First-principles data

| formula | symmetry | case | functional | remark | result | measured |
|---|---|---|---|---|---|---|
| B2PAs | P-4m2 | under uniaxial strain of -1.2% in the [100] direction | rMS-RPBEl | - | elastic strain energy 2.091 meV/atom; uniaxial stress (tension positive) -4.301 GPa | - |
| ScAl2N3 | I-4m2 | under 10 GPa pressure | r2SCAN | - | length of lattice vector a 3.148 Å; unit-cell edge length c 13.49 Å; mass per unit volume 3.501 g/cm³; average nearest-neighbor distance ⟨dNN⟩ 1.910 Å; min. Sc–1NN distance 2.044 Å; longest Sc bond length in the first coordination shell 2.044 Å | - |
| Nb2Mo | I4/mmm | - | PET-OMAD-S (machine-learned potential) | without LO-TO splitting | ω_max(Γ) 225 cm-1 | - |
| Mg2Si | Fm-3m | - | r2SCAN | - | atomic volume 21.1 Å³ per atom | volume 21.34 Å³/atom (diffraction) |